## MgSn [Pm-3m]
HSE03 results
calculated bandgap: 0.0 eV

## ZrSnO4 [C2/c]
DFT (PBEsol) results
calculated bandgap: 3.3 eV

## Ba2MnTeO6 [Fm-3m]
hybrid DFT (HSE06) results
remark: not the ground state
calculated bandgap: 2.3 eV

## Cd4MgZnSe5Te [Cm]
hybrid DFT (HSE06) results
calculated bandgap: 1.7 eV

## 2H-tantalum disulfide, uniaxial strain ∥ [1-100]: -1.5%
HSE06+D3(BJ) results
calculated bandgap: 0.0 eV

## W3Mo [Immm]
DFT (PBEsol) results
calculated bandgap: 0.0 eV

## Mo2GaC [R3m]
vdW-DF2 results
calculated bandgap: 0.0 eV
observed: Mo2GaC (P63/mmc): band gap 0 eV (a metal, no gap)

## hcp Rb [P63/mmc]
BEEF-vdW results
calculated bandgap: 0.0 eV
observed: Rb (phase not stated): band gap 0 eV (a metal, no gap)